Task: estimate the GGA-PBEsol result for rhombohedral KFeO3 in R3, #146.
Answer: volume 12.9 Å³/atom

Task: estimate the rVV10 result for hexagonal MoTe2 (-1% uniaxial strain along [0001]).
Answer: volume 26.4 Å³/atom
Experimentally, unstrained MoTe2 (P63/mmc) has a volume of 24.96 Å³/atom (diffraction).

Task: estimate the GGA-PBEsol result for GaAl2NAs2 in Cm (remark: doubtful: it relaxed to a cell whose proportions differ from the given one's by over 8%).
Answer: volume 18.7 Å³/atom

Task: estimate the GGA-PBEsol result for KTlI2 in R3m (+4.5% uniaxial strain along [11-20]).
Answer: volume 42.7 Å³/atom

Task: estimate the PET-OMat-S (machine-learned potential) result for tetragonal CaCo2SiP in I4mm, #107.
Answer: volume 14.4 Å³/atom

Q: What does PET-MAD-S 1.6 (machine-learned potential) give for tetragonal Ba2H2AtCl in P4mm, #99?
A: The volume is 28.8 Å³/atom.

Q: What does PET-OMat-S (machine-learned potential) give for tetragonal ordered CdS0.25Se0.75 in I-42m, #121?
A: The volume is 28.9 Å³/atom.

Task: estimate the PET-OMAD-S (machine-learned potential) result for triclinic ZnInAlSeS3 in P1, #1.
Answer: volume 22.9 Å³/atom

Task: estimate the r2SCAN+SOC result for BaAgGe3 in Fmm2.
Answer: volume 23.0 Å³/atom

Task: estimate the r2SCAN+SOC result for tetragonal BaLa2Au in P4mm, #99.
Answer: volume 36.1 Å³/atom

Q: What does r2SCAN+SOC give for monoclinic BaCa2Pb3S6 in C2/m, #12?
A: The volume is 26.7 Å³/atom.

Q: What does HSEsol+SOC give for tetragonal Ti2WNbRu4 in P4/mmm, #123?
A: The volume is 14.4 Å³/atom.

Task: estimate the r2SCAN+rVV10 result for orthorhombic ordered MoIn0.5Ga0.5O4 in Imm2, #44.
Answer: volume 11.2 Å³/atom

Q: What does GGA-PBEsol give for rhombohedral Ti3Mg2 in R-3m, #166 (-2.4% biaxial strain in the (0001) plane)?
A: The volume is 17.7 Å³/atom.

Q: What does rMS-RPBEl give for t-ZrO2?
A: The volume is 11.6 Å³/atom.
When it is measured, the volume is 11.16 Å³/atom (diffraction).

Task: estimate the GGA-PBEsol result for orthorhombic VW in Cmmm, #65.
Answer: volume 14.3 Å³/atom

Task: estimate the r²SCAN result for monoclinic Na2Cd2SSe2 in C2/m, #12.
Answer: volume 26.8 Å³/atom

Task: estimate the r²SCAN result for tetragonal Co2NiIn3 in P4/mmm, #123.
Answer: volume 15.1 Å³/atom

Task: estimate the HSE result for orthorhombic BiCuO4 in Cmmm, #65.
Answer: volume 11.4 Å³/atom

Q: What does MACE-MPA-0 (machine-learned potential) give for Sr2PbO4 in P21/m (at 4 GPa)?
A: The volume is 18.1 Å³/atom.
In experiments on Sr2PbO4 (Pbam) at ambient pressure, the volume is 15.47 Å³/atom (diffraction).

Task: estimate the mBEEF result for hexagonal ordered CaCuSi0.5Ge0.5 in P-6m2, #187 (remark: doubtful: it relaxed to a cell whose proportions differ from the given one's by over 8%).
Answer: volume 20.8 Å³/atom

Task: estimate the GGA-PBEsol result for orthorhombic SrMgAl4 in Cmmm, #65.
Answer: volume 21.9 Å³/atom

Q: What does MS2 give for cubic TiRhAs in F-43m, #216?
A: The volume is 16.7 Å³/atom.
As measured, TiRhAs (Pnma) has a volume of 14.88 Å³/atom (diffraction).

Task: estimate the r2SCAN+rVV10 result for orthorhombic RuCu3Al2 in Cmmm, #65.
Answer: volume 12.6 Å³/atom

Q: What does optB88-vdW give for LaBr2 in R3m (-1.2% biaxial strain in the (0001) plane)?
A: The volume is 33.1 Å³/atom.
In the lab, unstrained LaBr2 (P63/mmc) shows a volume of 33.71 Å³/atom (diffraction).

Q: What does vdW-DF2 give for rhombohedral CdPbTe2 in R3m, #160?
A: The volume is 46.0 Å³/atom.

Q: What does LDA give for rhombohedral ZrSe2 in R-3m, #166 (+1.5% biaxial strain in the (0001) plane)?
A: The volume is 25.2 Å³/atom.

Q: What does r²SCAN give for Fr4K2IBr5 in Cm?
A: The volume is 47.8 Å³/atom.

Q: What does GGA-PBEsol give for Hf2PbC in P63/mmc (-0.75% biaxial strain in the (0001) plane)?
A: The volume is 17.4 Å³/atom.

Task: estimate the HSE result for monoclinic BaAg2SnS2Te2 in C2, #5.
Answer: volume 30.5 Å³/atom

Q: What does MS-B86bl give for trigonal SnGe5 in P3m1, #156 (at 1.5 GPa)?
A: The volume is 24.6 Å³/atom.

Q: What does GGA-PBEsol give for tetragonal YAg5Sb in P4/mmm, #123?
A: The volume is 21.0 Å³/atom.